Computed values

We ran revPBE+D3(BJ) on a 2D sheet of ordered Sb2S2.5Se0.5 (space group Cm, No. 8) (thickness 1 layer) and found that its calculated electronic band gap is 0.78 eV.
When ordered WGe0.5Si1.5 (space group Cmmm, No. 65) is calculated with SevenNet-0 (machine-learned potential) (remark: without LO-TO splitting), the highest-frequency Γ mode without LO–TO splitting is 335 cm⁻¹.
When MgZnLa4O8 (space group Cmmm) is calculated with PBEsol, the atomic volume is 13.4 Å^3/atom.
When a sheet of WMoO6 (space group Pmn21) (1 layer) is calculated with r2SCAN (remark: doubtful), the valence band maximum below the vacuum level is 8.53 eV.
We ran PBEsol on a (11-20)-oriented AlGa2InSb4 surface (space group R3m, No. 160) (slab thickness = 11.0 Å) and found that its E_surf is 0.51 J/m2.
We ran r2SCAN on Bi2GeTe4 (space group R-3m, No. 166) (remark: doubtful: it includes the strain energy of another functional's geometry) and found that its E_form is -0.19 eV atom⁻¹. Experimentally, it has a formation enthalpy of -114 kJ/mol, or -0.169 eV/atom.
We ran r2SCAN on a substitutional Au impurity at the Ni site in cubic Laves phase HfNi2 (on 1 of 16 sublattice sites) and found that its electronic DOS in a window of about ±0.4 eV centered on the Fermi energy is 0.688 states/eV per atom.
We ran MACE-MPA-0 (machine-learned potential) on Hg4S2SeTe (space group Pm, No. 6) and found that its S-wave velocity of the polycrystalline material is 1.313 km/s and its θD from the mean sound velocity is 140.7 K.
We ran vdW-DF on AlN (space group P-6m2, No. 187) and found that its atomic volume is 13.1 Å^3/atom. Experiment gives AlN (P63mc) a volume of 10.43 Å³/atom (diffraction).
We ran LDA on Mn substituting for Sb (next to 6 Se) in GeSb2Se2Te2 (space group R3m) (1 in 8) (remark: doubtful: the moment doesn't fit the electron count, so bands are partly filled on this k-mesh) and found that its cell spin magnetic moment is 4.595 μB and its max. atomic spin moment ms is 4.483 μB.
When C49 Si2Ti is calculated with PET-OMat-S (machine-learned potential), the atomic volume is 14.4 Å^3/atom. Experimentally, Si2Ti (Fddd) has a volume of 14.14 Å³/atom (diffraction).
When neutral antisite Ga on the As sublattice (site 1 of 2) in As2Ga3P (space group P3m1, No. 156) (24-atom supercell under +0.5% (0001) biaxial strain ({111} of the parent cubic lattice)) is calculated with PBEsol, the calculated HOMO-LUMO gap is 0.000 eV.
When Na5Li3HfO6 (space group R3) is calculated with WC, the calculated electronic band gap is 3.14 eV.
When the (11-20) surface of La2ScFeO6 (space group P-6m2) (3.8 Å film) is calculated with PBE (remark: not the ground state), the valence band maximum below the vacuum level is 3.38 eV.
We ran PBEsol on Co3Pd (space group Imm2, No. 44) and found that its atomic volume is 11.6 Å^3/atom.
When ilmenite CoO3Ti is calculated with PBE0, the magnetic moment is 0.60 μB/atom.